Simulation summary

Calculations on aluminum substituting for germanium (next to 1 Ge, 2 Ir and 1 Rh) in Ca2IrRhGe4 (space group Amm2, orthorhombic) (1/16 substitution) with PBEsol yield a substitutional energy of -0.28 eV.
Calculations on the (311) surface of Ag (space group Fm-3m) (9.8 Å film) with PBEsol+D3(BJ) yield an average DOS within approximately ±0.2 eV of the Fermi level of 0.284 states/eV per atom.
Calculations on IrPtGe4 (space group I41/amd, tetragonal) with PBEsol yield an elastic stiffness constant C33 of 172.3 GPa, an elastic stiffness constant C44 of 30.85 GPa, a ν_H of 0.421, a polycrystalline longitudinal elastic wave velocity v_l of 4.086 km s⁻¹, a S-wave velocity of the polycrystalline material of 1.508 km s⁻¹ and a Debye temperature from elastic constants of 196.4 K.
With DD-r²SCANH, we obtain for selenium substituting for bromine (6-fold site) in CsLi2BaBr5 (space group P4/mmm, tetragonal) (1/20 substitution) a computed E_LUMO − E_HOMO of 3.354 eV, a total magnetization of the cell of 1 Bohr magnetons and a maximum atom-resolved spin moment of 0.524 Bohr magnetons.
Calculations on tantalum substituting for tin in cubic SnTe (1/16 substitution) with HSE06 (remark: doubtful: the moment doesn't fit the electron count, so bands are partly filled on this k-mesh) yield a computed E_LUMO − E_HOMO of 0.000 eV, a total magnetization of the cell of 2.753 Bohr magnetons and a maximum atom-resolved spin moment of 1.936 Bohr magnetons.
Calculations on a (11-20) slab of Ba2Pd6AlSb (space group R-3m, rhombohedral) (13.7 Å thick film) with HSE06 (remark: doubtful: it includes the strain energy of another functional's geometry) yield a γ_surf of 0.80 J/m^2.
Calculations on a (100) slab of LaRhNiP2 (space group P4/nmm, tetragonal) (8.1 Å thick film) with PBEsol yield a γ_surf of 1.37 J/m^2.
Calculations on a (101) slab of Ca3Ag2Zn (space group P4/mmm, tetragonal) (13.8 Å thick film) with HSE06 yield a computed electronic band gap of 0.00 eV.
Calculations on Zr3Sn (space group Pmmn, orthorhombic) with PET-OMAD-S (machine-learned potential) yield a formation enthalpy of -0.41 eV per atom.
Calculations on a (11-20) slab of Mo2Ru4CuAl (space group R-3m, rhombohedral) (8.5 Å thick film) with HSE06 yield a computed electronic band gap of 0.00 eV.
Calculations on Mn2Fe2Co3 (space group Imm2, orthorhombic) with PBEsol (remark: doubtful; without LO-TO splitting) yield a maximum zone-center phonon frequency (no LO-TO splitting) of 264 cm^-1.
With HSE12s, we obtain for a (001) slab of Ru6Al5P (space group Immm, orthorhombic) (6.3 Å thick film) a computed electronic band gap of 0.00 eV.
Calculations on a (010) film of Pd5Ag (thickness ~12 Å, Ni replacing the outermost Pd atoms) with PBEsol yield a WF of 4.83 eV.
With HSE03, we obtain for a (100) slab of InGa2As2Sb (space group Imm2, orthorhombic) (8.4 Å thick film) an EA of 3.66 eV.
With HSE06, we obtain for V substituting for La in fergusonite LaNbO4 (space group C2/c) (1 in 4) (remark: doubtful: differences from other cells or methods may come from unequal k-meshes, smearings or other settings) a maximum atom-resolved spin moment of 1.688 Bohr magnetons.
Calculations on MgCdHg3O5 (space group Cm, monoclinic) with PBEsol yield a volume per atom of 13.2 A^3/atom.
With HSE06, we obtain for a (11-20) slab of Ca2TeCl2 (space group P-3m1, trigonal) (9.0 Å thick film) an EA of 1.84 eV.
When undoped Sr2Ta2O7 (Cmcm) is measured, the band gap is 4.6 eV. Calculations on nitrogen substituting for oxygen (3-fold site) in Sr2Ta2O7 (space group C2/m, monoclinic) (1/21 substitution) with vdW-DF-cx yield a computed largest spacing between adjacent energy levels near the Fermi level of 2.946 eV and a computed E_LUMO − E_HOMO of 0.421 eV.
Calculations on a (100) slab of In3AsSSe2 (space group Pmn21, orthorhombic) (10.3 Å thick film) with r²SCAN+D3(BJ)-ATM (remark: doubtful: it includes the strain energy of another functional's geometry) yield a γ_surf of 0.52 J/m^2.
Calculations on tungsten substituting for molybdenum (site 1 of 4) in TaMo3 (space group P4/mmm, tetragonal) (1/24 substitution) with PBEsol yield an average DOS within approximately ±0.4 eV of the Fermi level of 0.535 states/eV per atom.
With HISS, we obtain for Ir2CoNi (space group I4/mmm, tetragonal) (remark: doubtful: the cells may be in different spin or electronic states, so their differences needn't come from the stated change) an average DOS within approximately ±0.4 eV of the Fermi level of 0.536 states/eV per atom and a near-E_F spin polarization of 0.52 %.
Calculations on BaAgF6 (space group C2/m, monoclinic) with r2SCAN yield a formation enthalpy of -2.23 eV per atom.
Calculations on Nb3WCN3 (space group P3m1, trigonal) with PBEsol yield an average DOS within approximately ±0.2 eV of the Fermi level of 0.193 states/eV per atom, a G_H of 231.2 GPa, an E_Hill of 568.3 GPa, an elastic stiffness constant C11 of 616.4 GPa, an elastic stiffness constant C12 of 237.1 GPa and an elastic stiffness constant C13 of 156.5 GPa.
With OFR2, we obtain for molybdenum substituting for rhodium in Nb3Rh (space group Pm-3n, cubic) (1/8 substitution) an average DOS within approximately ±0.4 eV of the Fermi level of 0.852 states/eV per atom.
Calculations on Cs4Au2AsP (space group Amm2, orthorhombic) with PET-OMat-S+D3(BJ) (machine-learned potential) yield a G_H of 7.62 GPa, an E_Hill of 20.24 GPa, a highest phonon frequency at q = 0 for the cell used in the calculation of 289.5 cm^-1, an excess enthalpy over a mechanical mixture of Cmcm Cs2AuAs and Cmcm Cs2AuP of 0.093 meV/atom, a ν_H of 0.329 and a polycrystalline longitudinal elastic wave velocity v_l of 2.213 km s⁻¹.
With HSE06, we obtain for Cu4Cd2Si2TeSe7 (space group Cm, monoclinic) a computed electronic band gap of 0.00 eV.
Calculations on niobium substituting for hafnium (site 2 of 3) in Hf3S4Te2 (space group P3m1, trigonal) (1/12 substitution) with HSE06+D3(BJ) yield a substitutional energy of 2.86 eV.
With PBEsol, we obtain for the (110) surface of TiNbCN (space group I41md) (7.7 Å film) a γ_surf of 3.26 J/m^2.
With PET-OMAD-S (machine-learned potential), we obtain for N substituting for S (site 3 of 3) in Sc8Se3S4 (space group C2/m) (1 in 8) a substitutional energy of 0.79 eV.
With MS0, we obtain for the (100) surface of PbSnSe2 (space group P4/nmm) (8.7 Å film) an EA of 3.63 eV.
Calculations on a (100) slab of MgSc2Au2 (space group P4/mbm, tetragonal) (19.1 Å thick film) with r²SCAN+D3(BJ) (remark: doubtful: the cells may differ in a second way, such as a distortion that only some of them made, so their differences needn't come from the stated change) yield an average DOS within approximately ±0.2 eV of the Fermi level of 0.679 states/eV per atom.
With WC, we obtain for Sc3CuZn2CdSi2 (space group Amm2, orthorhombic) (remark: doubtful: it includes the strain energy of another functional's geometry) a formation enthalpy of -0.58 eV per atom.